Calculated properties

Within r2SCAN, rhombohedral Hf$_{2}$RuAl$_{3}$ (R-3m) is found to have a calculated band gap of 0.00 eV.
Within r2SCAN, tetragonal BaPt$_{4}$Sn$_{2}$ (I4/mcm) is found to have a calculated band gap of 0.00 eV.
monoclinic MgNiI$_{4}$ (P2/m) was studied in HSE06, where its calculated band gap equals 2.61 eV.
monoclinic Ta$_{3}$NbC (C2/m) was studied in r2SCAN, where its calculated band gap equals 0.00 eV.
orthorhombic Cs$_{5}$AsSe$_{4}$Cl$_{2}$ (Amm2) was studied in HSE06, where its calculated band gap equals 2.46 eV.
Within HSE06, monoclinic Rb$_{3}$UPu$_{2}$Te$_{6}$ (C2/m) is found to have a calculated band gap of 1.21 eV.
V2P5O16 (P2/c) was studied in HSE06, where its calculated band gap equals 0.00 eV.
monoclinic NaAlTi$_{3}$O$_{8}$ (Cm) was studied in HSE06, where its calculated band gap equals 4.27 eV.
orthorhombic TiAsS (Immm) was studied in HSE06, where its calculated band gap equals 0.00 eV.
Pb2AuBr6 (P21/c) was studied in r²SCAN+rVV10, where its calculated band gap equals 0.62 eV.
tetragonal Ba$_{4}$UTi$_{3}$O$_{12}$ (I4/mmm) was studied in HSE06, where its calculated band gap equals 1.19 eV.
Within HSE06, hexagonal TiV$_{4}$S$_{8}$ (P6$_{3}$/mmc) is found to have a calculated band gap of 0.37 eV.
monoclinic Rb$_{2}$CdAsH (P2$_{1}$/m) was studied in HSE06, where its calculated band gap equals 2.08 eV.
Within r²SCAN+rVV10, K3In5Se8 (P422) is found to have a calculated band gap of 2.06 eV.
Within r²SCAN+U, rhombohedral K$_{2}$Cu$_{2}$OsO$_{6}$ (R-3m) is found to have a calculated band gap of 0.35 eV.
Within HSE06, double perovskite Y$_{2}$NiMnO$_{6}$ is found to have a calculated band gap of 3.06 eV. Experiment gives it an optical gap of 1.68 eV (assuming direct allowed transitions, at an unstated temperature, from a Tauc plot of absorption, on a polycrystal with some impurity phases).